formula & symmetry & functional & bulk elastic modulus [GPa] & lab value \\
\hline
B1 LuN & - & LDA & 209 & - \\
SnSiO4 & C2221 & MACE-MPA-0+D3(BJ) (machine-learned potential) & 9 & - \\
In$_3$Sb$_2$P & I$\bar{4}$m2 & GGA-PBE & 42 & - \\
SnPbS2 & P4/mmm & r²SCAN & 58 & - \\
simple cubic Se & - & AM05 & 79 & Se (phase not stated): bulk modulus 9.1 GPa (measurement temperature between 1 and 300 K) \\
Cs$_2$LiAgCl$_4$ & P4mm & PBE+D3(BJ) & 19 & - \\
TaNbN & P4/nmm & GGA-PBE & 255 & - \\
Ga$_5$N$_4$As & Cm & PET-MAD-S 1.6 (machine-learned potential) & 149 & - \\
L12 Pd$_3$Au & Pm$\bar{3}$m & PET-OMat-S (machine-learned potential) & 161 & - \\
Ge$_4$TeSe$_3$ & R3m & MACE-MPA-0 (machine-learned potential) & 34 & Ge4TeSe3 (alloy, P63mc): bulk modulus 20 GPa (synchrotron powder XRD in a diamond anvil cell) \\
LaAgF$_4$ & R$\bar{3}$m & PBEsol+D3(BJ) & 71 & - \\
Cu$_5$Al & P2/m & EAM (force field) & 146 & - \\
TaNbN$_2$ & P$\bar{6}$m2 & GGA-PBEsol & 354 & - \\
LiSbTiSnO$_6$ & R3 & MACE-MPA-0 (machine-learned potential) & 89 & - \\
CoNi$_3$Pd$_4$ & R$\bar{3}$m & EAM (force field) & 164 & - \\
CsKNaAlH$_6$ & F$\bar{4}$3m & PET-OMat-S (machine-learned potential) & 26 & - \\
SnSi$_2$Ge$_3$ & Imm2 & SevenNet-0 (machine-learned potential) & 56 & - \\
ScIn2AlN4 & P2/m & MACE-MPA-0 (machine-learned potential) & 191 & - \\
CdMgZn$_2$O$_4$ & Amm2 & MACE-MPA-0 (machine-learned potential) & 96 & - \\
Sn$_2$GeSiO$_8$ & P2/m & r²SCAN & 244 & - \\
Cd$_4$Mg$_2$Zn$_2$Se$_3$Te$_5$ & Pm & PET-OMat-S (machine-learned potential) & 39 & - \\
cubic perovskite CsCdBr3 & Pm-3m & rev-vdW-DF2 & 28 & - \\
Hg$_2$Zn$_2$Se$_2$TeS & R3m & GGA-PBE & 46 & - \\
Cd$_4$S$_3$O & Pm$\bar{3}$m & MACE-MPA-0 (machine-learned potential) & 83 & - \\
Cr$_2$Te$_3$ & R$\bar{3}$ & PET-OMat-S (machine-learned potential) & 34 & - \\
SnGeSSe & Pmc2$_1$ & PET-OMat-S (machine-learned potential) & 20 & - \\
In$_3$GaN$_3$As & Pm & PET-MAD-S 1.6 (machine-learned potential) & 109 & - \\
InGa3N4 & P-43m & GFN1-xTB (tight binding) & 93 & - \\
Ir$_2$PdCuB$_2$ & Cc & PET-MAD-S 1.6 (machine-learned potential) & 220 & - \\
Hf$_8$AlGa$_3$ & P422 & SevenNet-l3i5 (machine-learned potential) & 121 & - \\
Au & Fm-3m & WC & 193 & bulk modulus 173 GPa (fcc, 293 K, adiabatic, from elastic moduli) \\
InGa$_4$As$_5$ & Imm2 & SevenNet-l3i5 (machine-learned potential) & 57 & - \\